Q: What does DFT-PBEsol give for K2CuBiCl6 (Fm-3m)?
A: The calculated band gap is 0.73 eV.

Q: What does AM05 give for TiNbCl6 (Fm-3m)?
A: The volume is 27.5 Å³/atom.

Q: What does GFN1-xTB (tight binding) give for Mo2S3Se (P3m1) (+1.5% biaxial strain in the (0001) plane) (remark: doubtful: it relaxed to a cell whose proportions differ from the given one's by over 8%)?
A: The volume is 18.9 Å³/atom.

Q: What does MACE-MPA-0 (machine-learned potential) give for LiLaSn2O6 (I-42m)?
A: The formation energy is -2.23 eV/atom.

Q: What does DFT-PBE give for Sc4InN5 (C2/m) (-0.8% biaxial strain in the (001) plane)?
A: The lattice constant a is 10.58 Å, the lattice constant b is 3.204 Å, the lattice constant c is 7.891 Å, the density is 5.172 g/cm³, the mean distance to the nearest neighbour is 2.227 Å and the shortest distance from N to its first shell of neighbours is 2.209 Å.

Q: What does WC give for WNb3 (R-3m)?
A: The density of states within about 0.2 eV of the Fermi level is 1.129 states/eV per atom and the mean Fermi velocity is 5.544 10⁵ m/s.

Q: What does DFT-PBE give for aragonite-type lead carbonate (on the lattice of CaCO3)?
A: The mean electron effective mass is 0.47 m_e.

Q: What does PBE+D3(BJ) give for Sb2Se2Te (R-3m)?
A: The volume is 27.9 Å³/atom.
In experiments on Sb2Se2Te (R3m), the volume is 28.79 Å³/atom (diffraction).

Q: What does DFT-PBE give for Fe4GeSi3 (R3) (+3% biaxial strain in the (0001) plane)?
A: The lattice constant a is 6.559 Å, the lattice constant c is 7.728 Å, the density is 6.580 g/cm³, the mean distance to the nearest neighbour is 2.324 Å, the shortest distance from Si to its first shell of neighbours is 2.328 Å and the longest distance from Si to its first shell of neighbours is 2.868 Å.

Q: What does PET-OMat-S (machine-learned potential) give for W4S3Se5 (Cm) (Cm order with 40% unlike pairs) (remark: doubtful: it includes the strain energy of another functional's geometry)?
A: The energy relative to the Cm order with 50% unlike pairs is 2.211 meV/atom.

Task: estimate the r²SCAN+D3(BJ) result for I-gold monobromide.
Answer: lowest optical phonon at the zone centre (negative if imaginary) 15.37 cm⁻¹ and mean electronic relative permittivity 5.167

Task: estimate the vdW-DF-C09 result for Ti5C2N3 (R-3m).
Answer: density of states within about 0.2 eV of the Fermi level 0.317 states/eV per atom